DFT results

- VPtSi in F-43m: GGA-PBE formation energy -0.48 eV/atom
- Nb2Se3Te in P-3m1, No. 164, 20% unlike-species pairs, P-3m1 ordering: PBE+D3(BJ) formation energy -0.76 eV/atom
- PbCaSn2O6 in P4/mmm: LDA electron effective mass 0.26 m_e
- Ta2Nb5C7 in C2/m, No. 12, 48% unlike-species pairs, C2/m ordering: PET-OMat-S (machine-learned potential) volume 11.4 Å³/atom
- WMo3O12, 2D form, ε_biax = +1% in plane: HSE06@PBE (remark: doubtful) ionization potential 9.78 eV
- ilmenite TiFeO3, uniaxial strain ε = +1% along [0001]: PBE+U magnetic moment 0.80 μB/atom
- GaTe, 2D form, lattice fixed to that of GaSe: MS2 electron affinity 3.58 eV
- TiRuO4 in P21/c, +1% biaxial strain in the (010) plane: GGA-PBE lattice constant a 4.950 Å, lattice constant b 4.835 Å, lattice constant c 4.971 Å, density 5.945 g/cm³, mean distance to the nearest neighbour 1.987 Å, shortest distance from O to its first shell of neighbours 1.987 Å
- Ta2AlCN2 in Pm: MACE-MPA-0 (machine-learned potential) lowest optical phonon at the zone centre (negative if imaginary) 66.67 cm⁻¹
- InScZnO4 in R3m: r2SCAN+rVV10 (remark: doubtful: it includes the strain energy of another functional's geometry) formation energy -2.50 eV/atom
- Au3Ag3Sn2 in Pmm2, No. 25: LDA density of states within about 0.2 eV of the Fermi level 0.272 states/eV per atom
- InAl7N8 in P4/mmm, No. 123, biaxially strained by +3% in the (001) plane: PET-MAD-S 1.6 (machine-learned potential) volume 9.3 Å³/atom
- NbMoSSe3 in P3m1, No. 156: LDA density of states within about 0.2 eV of the Fermi level 0.488 states/eV per atom
- In2SbBr in P-6m2: LDA density of states within about 0.2 eV of the Fermi level 0.282 states/eV per atom
- Si3Ge2Sn in P3m1, No. 156: GGA-PBEsol (remark: doubtful) density of states within about 0.2 eV of the Fermi level 0.072 states/eV per atom
- InAlO3 in R32: PW91 (remark: doubtful) hole mass (harmonic mean over directions) 1.727 m_e
- GeBi2SeTe3, 2D form: HSE06@PBE computed smallest direct gap 0.911 eV
- SrCaZr2O6 in I-42m, No. 121, uniaxial strain ε = -1% along [001]: HSE06@PBE computed band gap 5.76 eV
- Hg2SeS in P-4m2: GGA-PBEsol volume 27.2 Å³/atom
- SrCa2F6 in I4/mmm, No. 139, biaxially strained by +2% in the (001) plane: LDA electron effective mass 0.55 m_e
- Al2NP in P3m1, No. 156: LDA formation energy -0.83 eV/atom
- Zn3SeTe2 in P3m1, No. 156: GW (G0W0 from LDA) computed band gap 1.21 eV
- HfSi4C5 in R3m: GGA-PBE volume 11.5 Å³/atom
- cubic SbK3 in Fm-3m: SevenNet-l3i5 (machine-learned potential) volume 39.5 Å³/atom [measured: volume = 38.29 Å³/atom (diffraction)]